Calculated properties

compound & space group & case & functional & remark & result & experiment \\
\hline
SrCaS2 & P4/mmm & - & PBE & - & volume 25.7 Å³/atom & - \\
ordered Sc$_{0.5}$Al$_{0.5}$N & P$\bar{4}$m2, No. 115 & - & PBEsol & - & formation energy -1.50 eV/atom & - \\
MgTiSe$_3$ & R$\bar{3}$, No. 148 & - & PBEsol & - & density 4.739 g/cm³; mean distance to the nearest neighbour 2.559 Å; lattice constant a 6.478 Å; lattice constant c 17.88 Å; mean distance from the Se site to its 4 nearest neighbours 2.616 Å & - \\
PtCuAl2 & P2/m & - & PET-OMAD-S (machine-learned potential) & - & bulk modulus 140 GPa & - \\
defect chalcopyrite HgGa$_2$S$_4$ & I$\bar{4}$, No. 82 & - & PBEsol & - & volume 22.2 Å³/atom & volume 22.21 Å³/atom (diffraction) \\
fcc Cu & - & +1.5% isotropic strain within the (001) plane & GFN1-xTB (tight binding) & - & energy relative to the unstrained cell 0.743 meV/atom; mean in-plane stress, positive in tension 0.544 GPa & - \\
PtCuAl$_4$ & I422, No. 97 & - & RPBE & doubtful: it includes the strain energy of another functional's geometry & formation energy -0.42 eV/atom & - \\
β-SiC & - & - & GW (G₀W₀@PBE) & - & calculated smallest direct gap 5.622 eV & smallest direct gap 6.0 eV (3C, 298 K) \\
Ag & Fm$\bar{3}$m, No. 225 & - & PBE & - & mean Fermi velocity 13.90 10⁵ m/s; shear modulus (Hill average) 27.88 GPa; Young's modulus (Hill average) 75.90 GPa; elastic constant C11 111.4 GPa; elastic constant C12 81.28 GPa; elastic constant C44 42.09 GPa & shear modulus 30.3 GPa (fcc), Young's modulus 75.8 GPa (298 K), C11 124 GPa (single crystal, 300 K), C12 93.7 GPa (single crystal, 300 K, adiabatic), C44 46 GPa (fcc, single crystal) \\
Sc$_2$GaN$_3$ & Immm, No. 71 & - & PET-MAD-S 1.6 (machine-learned potential) & - & volume 10.8 Å³/atom & - \\
rock-salt NbC & Fm-3m & +2.4% uniaxial strain along [110], other dimensions held & PBEsol & - & mean distance to the nearest neighbour 2.225 Å; shortest distance from C to its first shell of neighbours 2.225 Å; longest distance from C to its first shell of neighbours 2.252 Å & - \\
ordered Al$_{0.5}$Ga$_{0.5}$P & P$\bar{4}$m2, No. 115 & - & PBEsol & without LO-TO splitting & highest zone-center phonon frequency 434 cm-1 & - \\
ordered Ga$_{0.75}$Al$_{0.25}$Sb & R3m, No. 160 & - & LDA & doubtful: the gap is so narrow that the bands may be inverted & mean electron effective mass 0.02 m_e & - \\
CsBr2F & P4/mmm & +3% biaxial strain in the (001) plane & PBEsol & without LO-TO splitting & highest zone-center phonon frequency 273 cm-1 & - \\
BaHgO$_2$ & R$\bar{3}$m, No. 166 & - & PBEsol & - & bulk modulus 52 GPa & - \\
SiO$_2$ & I4$_1$/amd, No. 141 & - & PBEsol & - & shear modulus (Hill average) 158.2 GPa; Young's modulus (Hill average) 388.5 GPa; energy relative to the rutile structure 65.90 meV/atom; Poisson's ratio (Hill average) 0.227; longitudinal speed of sound in a polycrystal 10.76 km/s & SiO2 (amorphous, fused quartz): longitudinal speed of sound 5968 m/s; SiO2 (amorphous, fused silica): Young's modulus 73.1 GPa (298 K); SiO2 (amorphous, vitreous): shear modulus 31 GPa (298 K), Poisson's ratio 0.17 (298 K) \\
AlB2-type NbB$_2$ & - & - & r²SCAN & - & elastic constant C13 194.0 GPa; elastic constant C33 439.1 GPa; elastic constant C44 229.0 GPa; Drude plasma energy (mean over directions) 8.646 eV; Drude plasma energy (in the basal plane) 8.517 eV; Drude plasma energy (along c) 8.899 eV & - \\
Ni$_3$Hf$_2$S$_2$ & R$\bar{3}$m, No. 166 & - & r²SCAN & - & elastic constant C33 291.6 GPa; elastic constant C44 68.74 GPa; Poisson's ratio (Hill average) 0.314; longitudinal speed of sound in a polycrystal 4.866 km/s; transverse speed of sound in a polycrystal 2.534 km/s; elastic Debye temperature 345.5 K & - \\
B$_2$AsSb & R3m, No. 160 & - & LDA & - & volume 15.4 Å³/atom & - \\
IrAg & P$\bar{6}$m2, No. 187 & in the unit cell of IrCu & PBEsol & doubtful & phonon-limited resistivity at 300 K 12.9 μΩ cm & - \\
frankdicksonite (BaF$_2$) & - & uniaxially strained by -2.4% along [001] & B3LYP & - & calculated band gap 9.08 eV & unstrained BaF2 (Fm-3m): band gap 10.5 eV \\
B1 KH & - & - & PBEsol & without LO-TO splitting & highest zone-center phonon frequency 481 cm-1 & - \\
RbYS$_2$ & R$\bar{3}$m, No. 166 & +1.6% isotropic strain within the (0001) plane & PBEsol & - & calculated band gap 2.26 eV & RbYS2 (R-3m): optical gap 4.04 eV (at room temperature, from photoluminescence excitation spectra, on an Eu-doped single crystal) \\
Nowotny–Juza LiZnP & - & - & rev-vdW-DF2 & - & volume 15.8 Å³/atom & volume 16.08 Å³/atom (diffraction) \\
WSiAs & P4/nmm, No. 129 & in the unit cell of NbSiAs & r²SCAN & - & calculated band gap 0.00 eV & - \\
RuCuNb$_2$ & P4/mmm, No. 123 & - & PET-OMAD-S (machine-learned potential) & - & elastic constant C44 74.53 GPa; Poisson's ratio (Hill average) 0.388; longitudinal speed of sound in a polycrystal 5.021 km/s; transverse speed of sound in a polycrystal 2.148 km/s; elastic Debye temperature 292.2 K & - \\
diamond cubic Si & Fd-3m & at 6 GPa & PBE & doubtful & mean linear thermal expansion coefficient at 300 K 1.100 10⁻⁶/K & Si (Fd-3m) at ambient pressure: linear thermal expansion coefficient 2.6 10⁻⁶/K (substrate) \\
TaWMo$_2$ & F$\bar{4}$3m, No. 216 & - & r²SCAN & without LO-TO splitting & highest zone-center phonon frequency 236 cm-1 & - \\
alpha-Ti & P63/mmc & - & r²SCAN & - & resistivity times mean free path, ρλ (in the basal plane) 13.02 10⁻¹⁶ Ω m²; resistivity times mean free path, ρλ (along c) 10.42 10⁻¹⁶ Ω m² & - \\
tetragonal BaO2 & I4/mmm & +1.2% biaxial strain in the (001) plane & SevenNet-0 (machine-learned potential) & - & lowest optical phonon at the zone centre (negative if imaginary) 142.5 cm⁻¹ & - \\
MoWN2 & P-6m2 & - & PBEsol & without LO-TO splitting & highest zone-center phonon frequency 516 cm-1 & - \\
Nb$_2$Zr$_2$CN & P4mm, No. 99 & - & PET-MAD-S 1.6 (machine-learned potential) & - & bulk modulus 164 GPa & - \\